DFT results

We ran DFT (r2SCAN) on germanium(IV) sulfide (Pnnm, orthorhombic) and found that its calculated energy band gap is 0.29 eV. Experimentally, GeS2 (amorphous) has an optical gap of 3.2 eV (298 K, approximate).
When Nb8AsP7 (Cmm2, orthorhombic) (+1.6% biaxial strain in the (010) plane) is calculated with DFT (PBEsol), the calculated energy band gap is 0.00 eV.
We ran TM on ScZrBi (I4/mmm, tetragonal) and found that its calculated energy band gap is 0.00 eV.
When CrAu2Pd (P4/mmm, tetragonal) is calculated with LDA+SOC, the calculated energy band gap is 0.00 eV.
When CN (Pnnm, orthorhombic) (+1% uniaxial strain along [010]) is calculated with GLLB-SC, the calculated energy band gap is 5.46 eV.
When Ti4C3N (Cmmm, orthorhombic) is calculated with HSE03+SOC, the calculated energy band gap is 0.00 eV.
We ran hybrid DFT (HSE06) on BaCa3Pd (I4mm, tetragonal) and found that its calculated energy band gap is 0.00 eV.
When MgTlInSnS4 (I222, orthorhombic) is calculated with hybrid DFT (HSE06), the calculated energy band gap is 0.99 eV.
We ran hybrid DFT (HSE06) on MgZn2O3 (Imm2, orthorhombic) and found that its calculated energy band gap is 3.21 eV. Experimentally, MgZn2O3 (alloy, P63mc) has a band gap of 3.99 eV (film, optical transmission).
We ran hybrid DFT (HSE06) on La2YTl3S3TeSe2 (P1) and found that its calculated energy band gap is 2.23 eV.
We ran DFT (LDA) on YSc2In3Se6 (C2/m) and found that its calculated energy band gap is 0.24 eV.
We ran hybrid DFT (HSE06) on ZrAu5Sb (P4/mmm, tetragonal) and found that its calculated energy band gap is 0.00 eV.
We ran evGW@r2SCAN on InAl2P2As (I-4m2, tetragonal) and found that its calculated energy band gap is 2.22 eV.
We ran r2SCAN0 on chalcopyrite MgSiN2 (I-42d) and found that its calculated energy band gap is 5.84 eV. As measured, MgSiN2 (Pna21) has a band gap of 5.6 eV (X-ray emission and absorption).
We ran hybrid DFT (HSE06) on RuNi4Al5 (P4/mmm, tetragonal) and found that its calculated energy band gap is 0.00 eV.
We ran r2SCAN+SOC on CsBr2 (C2/m) and found that its calculated energy band gap is 2.17 eV.
We ran rSCAN on Pt5In (P2/m, monoclinic) and found that its calculated energy band gap is 0.00 eV.
We ran DFT (PBEsol) on HfV2WO10 (P4, tetragonal) and found that its calculated energy band gap is 0.96 eV.
When chalcopyrite copper gallium ditelluride (+3% uniaxial strain along [100], other dimensions held) is calculated with TASK, the calculated energy band gap is 0.94 eV. Experiment gives unstrained CuGaTe2 (chalcopyrite, I-42d) a band gap of 1.2 eV (300 K).
When InGa3N4 (R3m) (+0.75% shear strain between [1-100] and [11-20]) is calculated with DFT (r2SCAN), the calculated energy band gap is 0.92 eV. Experiment gives In0.25Ga0.75N (alloy, wurtzite, P63mc) a band gap of 2.71 eV (film, spectroscopic ellipsometry).
When cinnabar (HgS) (P3221) is calculated with HSE06+D3(BJ), the calculated energy band gap is 2.27 eV. As measured, it has a band gap of 2.1 eV (red form).
We ran HSE12 on Sn2Si2CGe3 (Amm2) (at 6 GPa) and found that its calculated energy band gap is 0.00 eV.
When AlB2-type TiB2 (P6/mmm) (-1.5% uniaxial strain along [11-20]) is calculated with DFT (PBEsol), the calculated energy band gap is 0.00 eV. Experiment gives unstrained TiB2 (P6/mmm) a band gap of 0 eV (a metal, no gap).
We ran hybrid DFT (HSE06) on manganese(II) hexafluorotitanate (P-1, triclinic) and found that its calculated energy band gap is 3.49 eV.
We ran DD-RSH-CAM on Ag2ScBO4 (I-4) and found that its calculated energy band gap is 3.53 eV.
We ran DFT (r2SCAN) on GeSi11 (P3m1, trigonal) and found that its calculated energy band gap is 0.57 eV.
When kesterite Ag2ZnSiS4 (-0.8% uniaxial strain along [110]) is calculated with HISS, the calculated energy band gap is 3.43 eV. Experimentally, unstrained Ag2ZnSiS4 (Pc) has an optical gap of 3.28 eV (at an unstated temperature, by diffuse reflectance spectroscopy).
We ran DFT (PBEsol) on CsGeO6I (P312, trigonal) (on the lattice of RbGeO6I) and found that its calculated energy band gap is 2.56 eV.
We ran hybrid DFT (HSE06) on InAlBP3 (Cm, monoclinic) (+2.4% uniaxial strain along [010]) and found that its calculated energy band gap is 1.28 eV.
When Cs3AuC4N4 (R3c, rhombohedral) is calculated with DFT (PBEsol), the calculated energy band gap is 4.21 eV.
When InTaO4 (Cmmm) is calculated with WC, the calculated energy band gap is 2.31 eV.
We ran hybrid DFT (HSE06) on RuRh2 (I4/mmm, tetragonal) and found that its calculated energy band gap is 0.00 eV.